Calculated properties

According to GGA-PBE, RbSbRu2O6 (P4/mmm) has a volume of 12.4 Å³ per atom.
According to GGA-PBEsol, GaAlAsSb (R3m) has a volume of 25.7 Å³ per atom.
At the PET-OMAD-S (machine-learned potential) level, ZrSi3O8 (P3) shows a volume of 18.6 Å³ per atom.
At the PET-MAD-S 1.6 (machine-learned potential) level, Hf2AuCuSi4 (P-4m2) shows a volume of 15.9 Å³ per atom.
According to GGA-PBE, Er3Cr7BC (P63/mmc) has a volume of 14.0 Å³ per atom.
At the MACE-MPA-0 (machine-learned potential) level, NiAs-type TiSe shows a volume of 17.3 Å³ per atom. Experiment gives TiSe (P63/mmc) a volume of 17.06 Å³/atom (diffraction).
At the GGA-PBE level, NaLiCu2Te2 (P-3m1) shows a volume of 21.5 Å³ per atom.
At the MACE-MPA-0 (machine-learned potential) level, MnCoNi (P3m1) (ε_biax = +3% in the (0001) plane) shows a volume of 11.5 Å³ per atom.
According to PET-OMat-S+D3(BJ) (machine-learned potential), HfO2 (P42/nmc) (at 12 GPa) has a volume of 10.4 Å³ per atom. Measurements on HfO2 (P21/c) at ambient pressure find a volume of 11.53 Å³/atom (diffraction).
According to SevenNet-l3i5 (machine-learned potential), MnHfO3 (R3c) (+0.75% biaxial strain in the (0001) plane) has a volume of 12.4 Å³ per atom.
At the WC level, alpha-cristobalite SiO2 shows a volume of 13.4 Å³ per atom. In the lab, it shows a volume of 14.27 Å³/atom (296 K, diffraction).
According to PBE+D3(BJ), Ti2Sn2S7Se (P3m1) has a volume of 21.0 Å³ per atom.